GaScO₃ in R32
functional: DFT-PBEsol
shear modulus (Hill average): 83.27 GPa
Young's modulus (Hill average): 219.4 GPa
elastic constant C11: 338.0 GPa
elastic constant C12: 161.7 GPa
elastic constant C13: 131.9 GPa

ordered AlP₀.₅As₀.₅ in R3m, on the lattice of Ga2PAs
functional: SevenNet-0 (machine-learned potential)
shear modulus (Hill average): 35.69 GPa
Young's modulus (Hill average): 92.71 GPa
elastic constant C11: 130.5 GPa
elastic constant C12: 54.01 GPa
elastic constant C13: 47.02 GPa
elastic constant C33: 133.8 GPa

ordered PtSi₀.₂₅Ge₀.₇₅ in I4mm
functional: MACE-MPA-0 (machine-learned potential)
shear modulus (Hill average): 42.00 GPa
Young's modulus (Hill average): 115.8 GPa
elastic constant C11: 226.0 GPa
elastic constant C12: 116.2 GPa
elastic constant C13: 110.2 GPa
elastic constant C33: 321.7 GPa

Ba₂ZrPbO₆ in P4/mmm
functional: SevenNet-0 (machine-learned potential)
shear modulus (Hill average): 69.15 GPa
Young's modulus (Hill average): 173.8 GPa
elastic constant C11: 209.0 GPa
elastic constant C12: 83.95 GPa
elastic constant C13: 64.00 GPa
elastic constant C33: 228.8 GPa

HgMg₂SeTe₂ in Imm2
functional: PET-MAD-S 1.6+D3(BJ) (machine-learned potential)
shear modulus (Hill average): 12.92 GPa
Young's modulus (Hill average): 35.06 GPa
Poisson's ratio (Hill average): 0.357
longitudinal speed of sound in a polycrystal: 3.363 km/s
transverse speed of sound in a polycrystal: 1.586 km/s
elastic Debye temperature: 168.4 K

ZnPtF6 in R-3, on the lattice of NiPtF6
functional: PET-OMat-S (machine-learned potential)
shear modulus (Hill average): 24.34 GPa
Young's modulus (Hill average): 61.17 GPa
elastic constant C11: 65.58 GPa
elastic constant C12: 12.56 GPa
elastic constant C13: 39.63 GPa
elastic constant C33: 87.65 GPa

Ti₅RuAlC₃ in R3m
functional: MACE-MPA-0 (machine-learned potential)
shear modulus (Hill average): 86.44 GPa
Young's modulus (Hill average): 222.3 GPa
elastic constant C11: 340.1 GPa
elastic constant C12: 119.0 GPa
elastic constant C13: 95.23 GPa
elastic constant C33: 272.5 GPa

zinc-blende CdTe in F-43m
functional: DFT-PBEsol
shear modulus (Hill average): 14.58 GPa
Young's modulus (Hill average): 39.21 GPa
elastic constant C11: 53.75 GPa
elastic constant C12: 36.13 GPa
elastic constant C44: 20.44 GPa
experiment: shear modulus 14.2 GPa, Young's modulus 36.52 GPa (cubic), C11 53.5 GPa (cubic), C12 36.5 GPa (single crystal, 293 K, ultrasonic), C44 20.18 GPa (zinc blende, 298 K)

wurtzite GaAs in P63mc
functional: PBE+D4
shear modulus (Hill average): 42.21 GPa
Young's modulus (Hill average): 105.4 GPa
energy relative to the zinc blende structure: 13.55 meV/atom
Poisson's ratio (Hill average): 0.249
Vickers hardness (empirical estimate): 6.374 GPa
experiment: GaAs (F-43m): shear modulus 48.7 GPa, Poisson's ratio 0.24, Knoop hardness 7.5 GPa; GaAs (zincblende, F-43m): Young's modulus 120.4 GPa (isotropic polycrystal average)

ordered Sr₀.₅Ca₀.₅CuO₂ in P4/mmm
functional: SevenNet-l3i5 (machine-learned potential)
shear modulus (Hill average): 59.84 GPa
Young's modulus (Hill average): 152.8 GPa
elastic constant C11: 250.6 GPa
elastic constant C12: 135.7 GPa
elastic constant C13: 35.20 GPa
elastic constant C33: 169.7 GPa

Pd3Au5 in P4mm
functional: EAM (force field)
shear modulus (Hill average): 34.43 GPa
Young's modulus (Hill average): 96.95 GPa
elastic constant C11: 231.3 GPa
elastic constant C12: 130.4 GPa
elastic constant C13: 163.6 GPa
elastic constant C33: 200.3 GPa

rock-salt InN in Fm-3m
functional: DFT-PBEsol
shear modulus (Hill average): 102.9 GPa
Young's modulus (Hill average): 256.1 GPa
elastic constant C11: 279.2 GPa
elastic constant C12: 111.2 GPa
elastic constant C44: 117.8 GPa
Poisson's ratio (Hill average): 0.245

ordered Sc₀.₈In₀.₂N in R3̄m
functional: PET-OMAD-S (machine-learned potential)
shear modulus (Hill average): 129.4 GPa
Young's modulus (Hill average): 318.6 GPa
elastic constant C11: 395.7 GPa
elastic constant C12: 106.0 GPa
elastic constant C13: 97.73 GPa
elastic constant C33: 378.8 GPa

Ba3GeSe4 in Pm-3m
functional: revPBE
shear modulus (Hill average): 19.73 GPa
Young's modulus (Hill average): 49.67 GPa
elastic constant C11: 76.90 GPa
elastic constant C12: 12.98 GPa
elastic constant C44: 14.14 GPa

Fe₂PtPd in I4/mmm
functional: EAM (force field)
shear modulus (Hill average): 55.79 GPa
Young's modulus (Hill average): 152.8 GPa
elastic constant C11: 256.5 GPa
elastic constant C12: 172.2 GPa
elastic constant C13: 179.1 GPa
elastic constant C33: 201.5 GPa

Sc₂CaZrO₆ in R3
functional: rigid-ion Morse (force field)
shear modulus (Hill average): 79.98 GPa
Young's modulus (Hill average): 208.4 GPa
elastic constant C11: 295.8 GPa
elastic constant C12: 141.0 GPa
elastic constant C13: 122.1 GPa
elastic constant C33: 238.0 GPa